Calculated properties

compound, space group, case, theory, remark, top optical phonon [cm⁻¹], experimental value
β-WB, -, "ε_[001] = -0.5%, uniaxial", r²SCAN, without LO-TO splitting, 687, -
Al2Ga2S5Se, "C2, no. 5", -, HSE06, without LO-TO splitting, 399, -
In4AlAs3Sb2, "R3m, no. 160", (0001) plane strained biaxially by +0.75%, r²SCAN, without LO-TO splitting, 316, -
KLaIn2I6, R3, -, PBEsol, without LO-TO splitting, 130, -
PbSe2, Pa-3, -1.2% biaxial strain in the (111) plane, PBEsol, without LO-TO splitting, 265, -
CdSiN2, I-42d, +2.4% biaxial strain in the (001) plane, HSE06, without LO-TO splitting, 916, -
Mg3Zn2Se2Te3, "R3m, no. 160", "+3% equibiaxial strain in (10-10), other strain components zero", r²SCAN, without LO-TO splitting, 295, -
Sn7S5Se2, R-3m, -, r²SCAN, without LO-TO splitting, 225, -
ordered Nb0.5Ta0.5Mo2, "Cmmm, no. 65", strained +1.5% in shear between [100] and [001], PET-OMat-S (machine-learned potential), without LO-TO splitting, 258, -
ZnScInSSe3, "P1, no. 1", -, PBEsol, without LO-TO splitting, 341, -
cinnabar-type HgSe, -, (11-20) plane strained biaxially by +3%, r2SCAN+D3(BJ), without LO-TO splitting, 226, "unstrained HgSe (F-43m): highest zone-centre phonon = 133 cm⁻¹ (90 K, Raman scattering)"
HfPd5Al, P4/mmm, -, SevenNet-0 (machine-learned potential), without LO-TO splitting, 304, -
VCr3, Fm-3m, -, r²SCAN, without LO-TO splitting, 339, -
RbKPdBr4, Pmmm, +2.25% shear strain between [001] and [100], PBEsol, without LO-TO splitting, 257, -
RbPBr6, C2/m, +1.5% biaxial strain in the (001) plane, LDA, without LO-TO splitting, 354, -
SnZn3Se3Te, "R3m, no. 160", -, r²SCAN, without LO-TO splitting, 217, -
YB, "R-3m, no. 166", -, HSE03, without LO-TO splitting, 663, -
CaSe3, "Pc, no. 7", -, r²SCAN, without LO-TO splitting, 258, -
Mg3HgS3Te, "Pmm2, no. 25", -, r²SCAN, without LO-TO splitting, 354, -
Ti2N2O, "I4/mmm, no. 139", -, r²SCAN, without LO-TO splitting, 783, -
fluorite-type PtIn2, -, "ε_[110] = +1.5%, uniaxial", MACE-MPA-0 (machine-learned potential), without LO-TO splitting, 132, -
ReAlPb, I4mm, -, SOGGA, without LO-TO splitting, 326, -
Y2BiTe, "R-3m, no. 166", -, r²SCAN, without LO-TO splitting, 161, -
CsLiTeCl6, "P312, no. 149", -, PET-MAD-S 1.6 (machine-learned potential), without LO-TO splitting, 307, -
CdCuO2, "I-42d, no. 122", -, MACE-MPA-0 (machine-learned potential), without LO-TO splitting, 429, -
ZrTiSnS6, "P3m1, no. 156", "ε_[11-20] = +2%, uniaxial", PET-OMAD-S+D3(BJ) (machine-learned potential), without LO-TO splitting, 367, -
IrAg2CuAl4, "P3m1, no. 156", -, r²SCAN, without LO-TO splitting, 380, -
CdIr2Sn2, "P-3m1, no. 164", "+3% equibiaxial strain in (0001), other strain components zero", HSE06, without LO-TO splitting, 187, -
CaBiS2Br, "C2/m, no. 12", -, r2SCAN+D3(BJ), without LO-TO splitting, 306, -
TiSnTaSe6, "P3m1, no. 156", (10-10) plane strained biaxially by +1%, rVV10, without LO-TO splitting, 265, -
NiGaSn, "F-43m, no. 216", -, N12, without LO-TO splitting, 203, -
Mn2P, "I4/mcm, no. 140", strained +3.6% in shear between [001] and [110], PBEsol, without LO-TO splitting, 517, -